First-principles data

crystal  space group  theory  result  experiment
Ba5In4Sb6  Pmmn, orthorhombic  r²SCAN+rVV10  distance between the nearest indium and antimony atoms 2.82 Å; distance between the nearest barium and indium atoms 3.42 Å; distance between the nearest barium and antimony atoms 3.45 Å  -
Li4SmTm3Te8  R-3m  r²SCAN+rVV10  effective mass of electrons 0.42 mₑ  -
Y8C3NSe4  R-3m, rhombohedral  r²SCAN  V/N 19.8 A^3/atom  -
Ca6NbO8  Fm-3m, cubic  r²SCAN  EFG Vzz (Ca) 2.65 ×10²¹ V/m²; Ca quadrupolar asymmetry parameter ηQ 0.55; magnitude of CQ(Ca) 2.62 MHz; max. NQR freq. (Ca) 0.543 MHz; EFG Vzz (Nb) 5.43 ×10²¹ V/m²; Nb quadrupolar asymmetry parameter ηQ 0.00  -
K4RuH6  R-3c  HSE  calculated direct band gap 2.27 eV; calculated Eg (with SOC) 2.21 eV  -
sodium ditungstate (Na2W2O7)  Cmc21, orthorhombic  r²SCAN  V/N 12.6 A^3/atom  Na2W2O7 (Cmce): volume 14.36 Å³/atom (diffraction)
BaZnTe2O7  Ama2, orthorhombic  r²SCAN  electron effective mass me* along the a direction 0.48 mₑ; electron effective mass along b 2.7 mₑ; electron effective mass me* along the c direction 4.6 mₑ  -
ScRuAl4  Pmma, orthorhombic  r²SCAN  absorption cross section per particle volume (C_abs/V) for a small sphere immersed in water, 400 to 700 nm 14 μm²/μm³; absorption cross section per particle volume (C_abs/V) for a small sphere immersed in water, 700 to 1350 nm 4.1 μm²/μm³  -
C20H12F6O4  P-1, triclinic  r²SCAN+rVV10  electron effective mass me* along the a direction 2.0 mₑ  -
BaScReO6  P312  r²SCAN  effective hole mass parallel to the ab plane 1.5 mₑ; hole effective mass along the c axis 1.6 mₑ  -
K3YPu2S6  C2/m, monoclinic  HSE  calculated E_gap 2.64 eV  -
PmHoO2Te  P21/m, monoclinic  r²SCAN shifted to the HSE06 gap  index of refraction for 589 nm light polarized perpendicular to the bc-plane 2.42; index of refraction along b at a wavelength of 589 nm 2.48; refractive index along the c axis at 589 nm 2.60  -
Fr3La(PO4)2  P-3m1, trigonal  r²SCAN shifted to the HSE06 gap  lowest photon energy with direct absorption coefficient α_dir ≥ 1 μm⁻¹ 6.16 eV; calculated blueshift of the absorption onset from the bandgap 0.30 eV; lowest photon energy with direct absorption coefficient α_dir ≥ 10 μm⁻¹ 6.46 eV; 589 nm absorption coefficient due to k-conserving transitions 0.00 per μm; ideal PCE at 0.5 μm absorber thickness (direct transitions only) 0.0 %  -
WRu2P  P4/mmm  r²SCAN  lightness (L*) 83; CIE a* -4; CIE 1976 b* coordinate 5; CIELAB chroma 6  -
Sc2CoAs2  P63/mmc, hexagonal  r²SCAN + spin-orbit coupling  orbital magnetic moment of scandium with spins along c -0.001 μB; orbital magnetic moment of cobalt with spins along c 0.034 μB; m_orb(Sc) for M ∥ [120] -0.002 μB; m_orb(Co) for M ∥ [120] 0.064 μB  -
SrMgPdGe2  I-4m2  r²SCAN  imaginary part of the interband dielectric function at 3 eV 13; imaginary part of the interband dielectric function at 5 eV 8.7  -